DFT results

[r2SCAN meta-GGA] NaCu4Te2Se (R3m): mean atomic volume = 21 Å³/atom
[r2SCAN meta-GGA] Pa2V (P6/mmm): magnetic moment = 0.0 μB/atom
[the Hubbard-I limit (on PBEsol, with multiplets scaled to measurement)] Rb2LiEuCl6 (Fm-3m): Δ_CT (occupied bands → 4f states) = 2.29 eV, valency of the lanthanide ion within Hubbard-I = 3
[DFT (PBE)] CsMnGeTe4 (I222): magnetic moment = 0.0 μB/atom
[HSEsol] LiCuO2 (C2/m): magnetic moment = 0.0 μB/atom
[r2SCAN meta-GGA] IrZn2In (Fm-3m): mean atomic volume = 15 Å³/atom
[DFT (PBE)] CeV2Si2N (P4/mmm): magnetic moment = 0.0 μB/atom
[r2SCAN+rVV10] NbCoPt2 (I4/mmm): mean atomic volume = 15 Å³/atom